Computed values

With r2SCAN, we obtain for Ge₅Pb₃C₆ (Cm) a crystal density of 7.314 g cm⁻³, a mean nearest-neighbor separation of 1.941 Å, a unit cell dimension a of 30.55 Å, a lattice parameter b of 3.273 Å, a unit cell dimension c of 4.799 Å and a conventional unit cell angle β of 90.55 °.
With PET-OMat-S (machine-learned potential), we obtain for Ti2CoPtNi2Zn2 (C222) a Hill shear modulus of 62.36 GPa, a VRH Young's modulus of 166.9 GPa, a highest phonon frequency at q = 0 for the cell used in the calculation of 296.3 cm⁻¹, a mixing energy relative to TiPtNiZn and TiCoNiZn in the I4̄m2 structure of 10.41 meV atom⁻¹, a ν_VRH of 0.339 and an aggregate compressional wave velocity VP of 5.207 km s⁻¹.
With HSE06, we obtain for ordered Ga₀.₆Al₀.₄P (R3m) a calculated minimum direct band gap of 2.808 eV.
Calculations on vanadium monoxide (R3̄m) with TPSS yield a mean atomic volume of 8.8 Å3/atom. As measured, VO (Fm-3m) has a volume of 8.57 Å³/atom (diffraction).
Calculations on Al₂Co₃V (P4/mmm) (uniaxial strain ∥ [001]: +1.2%) with r2SCAN yield a N(E) within ~0.2 eV of EF of 0.554 states/eV per atom, a DOS spin polarization near EF of 74.85 %, a max. atomic spin moment ms of 1.066 Bohr magnetons, a strain energy of 0.579 meV atom⁻¹ and a tension-positive uniaxial stress of 1.558 GPa.
With r2SCAN, we obtain for 8H-zinc sulfide (P6₃mc) a mean atomic volume of 19.6 Å3/atom. Measurements on it find a volume of 19.71 Å³/atom (8-layer polytype, diffraction).
With PBEsol, we obtain for Cu₂Na (Fd3̄m) a N(E) within ~0.2 eV of EF of 0.269 states/eV per atom, a Hill shear modulus of 37.75 GPa, a VRH Young's modulus of 96.21 GPa, a C11 of 114.9 GPa, a C12 of 49.11 GPa and a C44 of 41.38 GPa.
Calculations on K2SnGeTe4 (Fmm2) with PBEsol yield a wavenumber of the lowest-lying optical phonon at the Brillouin zone centre (negative if imaginary) of 12.07 cm⁻¹.